{"formula": "zinc-blende GaN", "sg": "F-43m", "case": "+2.4% uniaxial strain along [001], other dimensions held", "xc": "revPBE+D3", "theoretical minimum direct band gap [eV]": 1.377, "lab value": "unstrained GaN (zincblende, F-43m): band gap 3.3 eV (low temperature)"}
{"formula": "SnSi2O6", "sg": "C222", "xc": "HSE06@PBE", "theoretical VBM–CBM gap [eV]": 5.15}
{"formula": "Sc5YN6", "sg": "P2/m", "xc": "HSE03", "theoretical VBM–CBM gap [eV]": 0.67}
{"formula": "MgAg", "sg": "R-3m", "case": "-1.5% biaxial strain in the (0001) plane", "xc": "r2SCAN+D4", "N(E) within ~0.2 eV of EF [states/eV per atom]": 0.303, "average Fermi velocity [10⁵ m/s]": 11.24, "E_strain [meV/atom]": 4.166, "mean in-plane stress σ∥ (positive = tensile) [GPa]": -2.421}
{"formula": "ordered CdS0.5Se0.5", "sg": "P3m1", "xc": "Stillinger-Weber (force field)", "incompressibility [GPa]": 57}
{"formula": "ordered Mg0.5Cd0.25Zn0.25O", "sg": "Pm", "case": "biaxially strained by -2% in the (001) plane", "xc": "PBEsol", "remark": "doubtful", "mean electronic dielectric constant ε∞": 4.148, "directionally averaged long-wavelength refractive index": 2.037}
{"formula": "SiO2", "sg": "P6222", "xc": "rev-vdW-DF2", "vt (polycrystal) [km/s]": 4.499, "Debye temperature ΘD from the average sound velocity [K]": 626.3, "lab value": "transverse speed of sound 4.015 km/s (β-quartz, single crystal, 1000 K, Hill average from single-crystal constants, resonance); SiO2 (amorphous): Debye temperature 495 K (from elastic constants, from low-temperature elastic constants)"}
{"formula": "ordered Sn0.125Si0.875C", "sg": "P3m1", "case": "biaxially strained by -1.6% in the (0001) plane", "xc": "GFN1-xTB (tight binding)", "V/N [Å3/atom]": 11.2}
{"formula": "SrCaPd4As4", "sg": "C2/m", "xc": "SevenNet-0 (machine-learned potential)", "formation enthalpy [eV/atom]": -0.77}
{"formula": "Co2Sn3O8", "sg": "R-3m", "xc": "r2SCAN", "theoretical band gap on the k-point mesh, which may exceed the true gap (0 if below 0.1 eV) [eV]": 0.00}
{"formula": "LaYO3", "sg": "P3m1", "case": "biaxially strained by -1% in the (10-10) plane", "xc": "PBEsol", "E_strain [meV/atom]": 1.096, "mean in-plane stress σ∥ (positive = tensile) [GPa]": -1.090}
{"formula": "Zn3As2", "sg": "P42/nmc", "xc": "PBE", "V/N [Å3/atom]": 21.1, "lab value": "volume 20.33 Å³/atom (diffraction)"}
{"formula": "MoRu", "sg": "P-6m2", "case": "-3.6% equibiaxial strain in (0001), other strain components zero", "xc": "PBEsol", "N(E) within ~0.2 eV of EF [states/eV per atom]": 0.763, "average Fermi velocity [10⁵ m/s]": 6.030, "E_strain [meV/atom]": 96.53, "mean in-plane stress σ∥ (positive = tensile) [GPa]": -32.52}
{"formula": "ordered Hf0.5Zr0.5TaW", "sg": "Pmma", "xc": "PBEsol", "formation enthalpy [eV/atom]": -0.07}
{"formula": "K2CuSb", "sg": "Cmcm", "case": "biaxially strained by -1% in the (001) plane", "xc": "r2SCAN", "CBM effective mass [m_e]": 0.44}
{"formula": "matlockite (PbFCl)", "sg": "P4/nmm", "case": "-4.5% uniaxial strain along [001]", "xc": "PBE", "E_strain [meV/atom]": 4.480, "uniaxial stress (tension positive) [GPa]": -1.562}
{"formula": "anticotunnite Cs2Se", "xc": "PBE", "crystal density [g/cm3]": 4.102, "⟨dNN⟩ [Å]": 3.599, "lattice parameter a [Å]": 9.104, "unit-cell parameter b [Å]": 5.609, "unit-cell parameter c [Å]": 10.93, "shortest distance between cesium and a neighbouring atom [Å]": 3.572, "lab value": "Cs2Se (phase not stated): density 4.39 g/cm³ (pycnometric)"}
{"formula": "WSbF", "sg": "P-6m2", "case": "at 1 GPa", "xc": "LDA", "N(E) within ~0.2 eV of EF [states/eV per atom]": 1.072}
{"formula": "ordered MnPS1.5Te1.5", "case": "atomically thin sheet, +1% in-plane biaxial strain", "xc": "PBE", "N(E) within ~0.2 eV of EF [states/eV per atom]": 0.361, "spin polarization P close to the Fermi level [%]": 52.51, "maximum local spin moment [Bohr magnetons]": 3.909}
{"formula": "MnRuO3", "sg": "R3c", "case": "biaxially strained by -2% in the (0001) plane", "xc": "PBE", "perpendicular strain ε⊥ along the (0001) normal [%]": 2.444}
{"formula": "ordered Sn0.5Si1.5GeC", "sg": "P3m1", "case": "biaxially strained by -2% in the (0001) plane", "xc": "PET-MAD-S 1.6 (machine-learned potential)", "E_strain [meV/atom]": 9.510, "mean in-plane stress σ∥ (positive = tensile) [GPa]": -4.618}
{"formula": "AuCrTe2", "sg": "P-3m1", "xc": "PET-OMat-S (machine-learned potential)", "formation enthalpy [eV/atom]": -0.05}
{"formula": "1T-NbTe2", "sg": "P-3m1", "xc": "optB86b-vdW", "N(E) within ~0.2 eV of EF [states/eV per atom]": 0.675, "average Fermi velocity [10⁵ m/s]": 4.364}
{"formula": "Mg2ZnO3", "sg": "P-3m1", "case": "+1.2% biaxial strain in the (0001) plane", "xc": "MACE-MPA-0 (machine-learned potential)", "E_strain [meV/atom]": 3.005, "mean in-plane stress σ∥ (positive = tensile) [GPa]": 3.999}